When Mg4GeSiO8 in F-43m is calculated with MACE-MPA-0 (machine-learned potential), the B_0 is 158 GPa.
When Pt5Ni3Ge2Si6 in Pm ([100] axis strained uniaxially by +2.25%) is calculated with r²SCAN, the calculated bandgap is 0.00 eV.
We ran PET-MAD-S 1.6 (machine-learned potential) on TaSi4C5 in Imm2 and found that its G_Hill is 126.3 GPa and its modulus of elasticity (Hill average) is 315.1 GPa.
When PbSnSe2 in R-3m ([11-20] axis strained uniaxially by +2.4%) is calculated with r²SCAN, the mean atomic volume is 28.6 Å3/atom.
We ran GGA-PBEsol on MgGe2O5 in Cmcm (P = 5 GPa) and found that its conduction-band effective mass is 0.32 mₑ.
We ran rev-vdW-DF2 on L10 CoNi and found that its D(E) averaged from about 0.2 eV below to about 0.2 eV above E_F is 1.134 states/eV per atom, its average v_F is 3.284 10⁵ m/s, its spin polarisation in the vicinity of the Fermi level is -73.62 % and its maximum local spin moment is 1.646 μB. In the lab, CoNi (Fm-3m) shows an ordered moment of 1.8 μB (for Co, neutron diffraction).
When wurtzite gallium nitride is calculated with GGA-PBE, the orientationally averaged electronic relative permittivity ε_r,∞ is 5.811 and the directionally averaged long-wavelength refractive index is 2.410. As measured, it has an electronic permittivity of 5.3 and a refractive index of 2.33 (hexagonal, at 1240 nm, at 1 eV).
We ran GGA-PBE on InGaAl4Sb6 in P3m1 and found that its mean atomic volume is 31.2 Å3/atom.
When lanthanum niobate in Pmn21 is calculated with MACE-MPA-0 (machine-learned potential), the enthalpy of formation is -3.04 eV atom⁻¹.
When δ-hafnium nitride is calculated with GGA-PBE, the mean atomic volume is 11.7 Å3/atom. When it is measured, the volume is 11.53 Å³/atom (diffraction).
When PdNiGeSi in P4mm (ε_biax = +1.6% in the (100) plane) is calculated with r²SCAN, the D(E) averaged from about 0.2 eV below to about 0.2 eV above E_F is 0.282 states/eV per atom.
When WMoSe3Te in P3m1 is calculated with MACE-MPA-0 (machine-learned potential) (remark: doubtful: it includes the strain energy of another functional's geometry), the enthalpy of formation is -0.49 eV atom⁻¹.
When HfCrTiN3 in Imm2 is calculated with SevenNet-0 (machine-learned potential), the B_0 is 261 GPa.
When ScBN2 in P3m1 is calculated with HSE06, the calculated bandgap is 3.28 eV.
We ran PET-MAD-S 1.6 (machine-learned potential) on NbW2MoSi8 in P2/m and found that its mean atomic volume is 13.6 Å3/atom.
When Pb2TiCrO6 in P4/mmm is calculated with LDA, the volumetric mass density is 8.972 g/cc, the average nearest-neighbor distance ⟨d_NN⟩ is 2.060 angstrom, the a-axis lattice constant is 3.835 angstrom, the unit-cell edge length c is 7.681 angstrom and the mean bond length between the Cr site and its 6 nearest neighbours is 1.904 angstrom.
When NbW3Si8 in Immm is calculated with GGA-PBE (remark: doubtful: the average over energy may be far from the value at the Fermi level itself, and can even change the other way), the D(E) averaged from about 0.4 eV below to about 0.4 eV above E_F is 0.238 states/eV per atom.
When Ni2SeO in P4/mmm (P = 5 GPa) is calculated with GGA-PBEsol, the a-axis lattice constant is 3.228 angstrom, the unit-cell edge length c is 4.501 angstrom, the volumetric mass density is 7.518 g/cc, the average nearest-neighbor distance ⟨d_NN⟩ is 2.250 angstrom, the shortest Se–X distance (X in the first shell) is 2.250 angstrom and the longest Se–neighbour distance in the first coordination sphere is 2.283 angstrom.
We ran PET-OMat-S (machine-learned potential) on Au6CSi2 in P-62m (P = 12 GPa) and found that its mean atomic volume is 15.2 Å3/atom.
When NbMoV2O8 in Pmmm (+1.6% biaxial strain in the (001) plane) is calculated with SevenNet-l3i5 (machine-learned potential), the mean atomic volume is 11.7 Å3/atom.
When Fe3CoMn2 in P3m1 is calculated with SCAN (remark: doubtful: it includes the strain energy of another functional's geometry), the enthalpy of formation is 0.44 eV atom⁻¹.
When molybdenum mononitride in P63/mmc ([0001] axis strained uniaxially by +0.8%) is calculated with GGA-PBEsol, the mean atomic volume is 9.9 Å3/atom. When unstrained MoN (P63mc) is measured, the volume is 10.01 Å³/atom (diffraction).
When double perovskite barium iron molybdate in Fm-3m ([111] axis strained uniaxially by -0.75%) is calculated with GGA-PBEsol, the D(E) averaged from about 0.2 eV below to about 0.2 eV above E_F is 0.190 states/eV per atom, the spin polarisation in the vicinity of the Fermi level is -100 %, the maximum local spin moment is 3.691 μB, the strain energy E_s is 0.592 meV per atom and the uniaxial stress (tension positive) is -1.786 GPa. When unstrained Ba2FeMoO6 (Fm-3m) is measured, the ordered moment is 4.1 μB (for Fe, 10 K, neutron powder diffraction).
When Fe3Ge in Pm-3m is calculated with LDA, the total magnetic moment per atom is 1.58 Bohr magnetons per atom. As measured, it has a net moment of 1.65 μB/atom (by magnetisation measurements).
When Ru2ZrTiN4 in Cmmm (P = 2 GPa) is calculated with SevenNet-l3i5 (machine-learned potential), the mean atomic volume is 10.4 Å3/atom.
We ran LDA on Zn2Ge3Sn3O8 in P4mm (lattice parameters set to Zn2Cd3Sn3O8 values) and found that its calculated E_g^dir is 1.178 eV.
We ran GGA-PBE on Pb2Sc2Te5 in Cm (remark: doubtful: it includes the strain energy of another functional's geometry) and found that its enthalpy of formation is -0.77 eV atom⁻¹.
When In2AlNAs2 in P3m1 is calculated with GGA-PBEsol, the mean atomic volume is 22.1 Å3/atom.
We ran GGA-PBEsol on 2H-SiGe and found that its calculated E_g^dir is 0.410 eV.
We ran vdW-DF-cx on alpha-BiI in C2/m (started as C2/m (form 2)) (remark: doubtful: it includes the strain energy of another functional's geometry) and found that its enthalpy of formation is -0.51 eV atom⁻¹.
We ran PBE0@PBE on InAlS3 in R3c (-2% biaxial strain in the (0001) plane) and found that its calculated bandgap is 3.51 eV.
When ScBiAl2O6 in R3 ([1-100] axis strained uniaxially by +0.8%) is calculated with GGA-PBE, the mean atomic volume is 10.8 Å3/atom.